Au$_5$Ge$_2$As$_3$ [#4] / r2SCAN+rVV10 / formation energy -0.02 eV per atom
MnS2 [P-3m1] / r2SCAN+rVV10 / density 3.62 g/cm³ / energy above competing phases -48 meV/atom / cohesive energy 4.00 eV/atom; vs measured: MnS2 (hauerite, Pa-3): density 3.5 g/cm³ (specific gravity of natural mineral)
Be$_3$Te$_8$SeO$_{16}$F$_{12}$ [#6] / vdW-DF-cx / calculated band gap 3.40 eV
Mn$_3$CoSb$_5$ [#194] / r2SCAN+rVV10 / magnetic moment 0.07 μB per atom
IrTa$_2$O$_7$ [#62] / r2SCAN+rVV10 / magnetic moment 0.00 μB per atom
LiBiSe$_2$ [#166], (0001) slab / r2SCAN+rVV10 / surface energy 0.41 J/m²
Ce2ReN3 [Immm] / DFT (r2SCAN) / magnetic moment 0.00 μB per atom
Y6Fe3Ni [Cm] / DFT (r2SCAN) / formation energy 0.03 eV per atom
Cr$_2$Mn [#164], (12$\bar{3}$1) slab / r2SCAN+rVV10 / work function 3.97 eV
YMoSe$_3$ [#155] / r2SCAN+rVV10 / magnetic moment 0.00 μB per atom
BiSc3Te6 [C2/m] / r2SCAN+rVV10 / volume 32.2 Å³ per atom
Bi$_2$FeO$_5$ [#88] / r2SCAN+U+rVV10 / density 8.44 g/cm³ / energy above competing phases 54 meV/atom
silver(I) iodide [#225] / r2SCAN+rVV10 / formation energy -0.26 eV per atom; vs measured: AgI (phase not stated): formation enthalpy -61.8 kJ/mol, or -0.32 eV/atom (298 K)
InSbO$_3$ [#148] / r2SCAN+rVV10 / formation energy -1.63 eV per atom
NdYSc2O6 [I-4m2] / DFT (r2SCAN) (remark: 4f levels left out) / calculated least direct gap 3.26 eV
Cu$_3$FeRh$_4$O$_9$ [#187], start: r²SCAN+U / spin-polarised G0W0@r2SCAN+U (with r2SCAN+U's spin-orbit coupling added) / margin from the conduction edge up to the lowest empty d level by G0W0 from r2SCAN+U with spin-orbit coupling 0.00 eV
orthorhombic Y$_2$TiO$_5$ / r2SCAN+rVV10 / volume 13.3 Å³ per atom
β-HgS [F-43m] / r2SCAN+rVV10 / volume 25.6 Å³ per atom; vs measured: volume 25.05 Å³/atom (diffraction)
Li5SbSe [I41md] / DFT (r2SCAN) / calculated band gap 2.01 eV
HfTi$_4$Se$_{10}$ [#164] / r2SCAN+rVV10 / magnetic moment 0.00 μB per atom
LiVSiO$_4$ [#91] / r2SCAN+U / volume 9.1 Å³ per atom
AlHfBO$_5$ [#12] / the learned potential PET-MAD, at its own relaxed structure and not DFT's / volume in a learned potential, at its own relaxed structure 9.89 Å³ per atom / formation energy in a learned potential, at its own relaxed structures -3.199 eV per atom / energy above rivals in a learned potential, at its own relaxed structures 87 meV per atom
Cu$_4$TaO$_4$ [#1] / DFT (r2SCAN) (remark: the magnetic order is undecided) / largest atomic moment 0.58 μB / magnetisation 0.00 T / size of the spin polarisation at Fermi level 2 % / lead of parallel spins over the best other order -26 meV per magnetic atom
Cu$_2$PtRuO$_5$ [#2] / r2SCAN+U / largest atomic moment 1.10 μB / magnetisation 0.00 T / lead of parallel spins over the best other order -67 meV per magnetic atom
GeSb$_2$Po$_2$Te$_2$ [#166] / r2SCAN+rVV10 / magnetic moment 0.00 μB per atom
Fe$_2$Al$_3$Si [#227] / DFT (r2SCAN) / formation energy -0.26 eV per atom
AgGeF$_3$ [#160] / DFT (r2SCAN) / formation energy -1.87 eV per atom
MgWRh$_2$ [#123] / DFT (r2SCAN) / formation energy -0.33 eV per atom
VO(PO4) [Ama2] / DFT (r2SCAN) / magnetic moment 0.00 μB per atom
CuInSnGeAs$_4$ [#82] / DFT (r2SCAN) / volume 24.9 Å³ per atom
FeCoB [#127] / DFT (r2SCAN) / volume 8.9 Å³ per atom
antimony telluroiodide [#12] / G0W0 with spin-orbit coupling / calculated band gap 1.29 eV; vs measured: SbTeI (phase not stated): optical gap 1.25 eV (along c, light polarised E parallel to c)